Within GGA-PBEsol, orthorhombic VCoSi (Pnma) is found to have an average volume per atom of 12 A^3/atom. As measured, it has a volume of 12.23 Å³/atom (293 K, diffraction).

Within GGA-PBEsol, cubic Sn₂FeTaO₆ (Fm3̄m) (remark: not the ground state) is found to have an average volume per atom of 12 A^3/atom.

tetragonal Ga₂AsN (P4̄m2) was studied in PET-MAD-S 1.6 (machine-learned potential), where its average volume per atom equals 17 A^3/atom.

Within GGA-PBE, triclinic TiGeSi₂N₄O₂ (P1) is found to have an average volume per atom of 14 A^3/atom.

Within r2SCAN+D4, monoclinic Li₂H₂SO₅ (P2₁) is found to have an average volume per atom of 10 A^3/atom. As measured, Li2H2SO5 (P21) has a volume of 10.33 Å³/atom (diffraction).

trigonal In₂PSb (P3m1) was studied in PET-OMAD-S (machine-learned potential), where its average volume per atom equals 30 A^3/atom.

Within GGA-PBEsol, cubic Rb₂AgInBr₆ (Fm3̄m) is found to have an average volume per atom of 32 A^3/atom.

Within PET-MAD-S 1.6 (machine-learned potential), orthorhombic InBr (indium monobromide) (Cmcm) is found to have an average volume per atom of 32 A^3/atom. In the lab, it shows a volume of 32.67 Å³/atom (diffraction).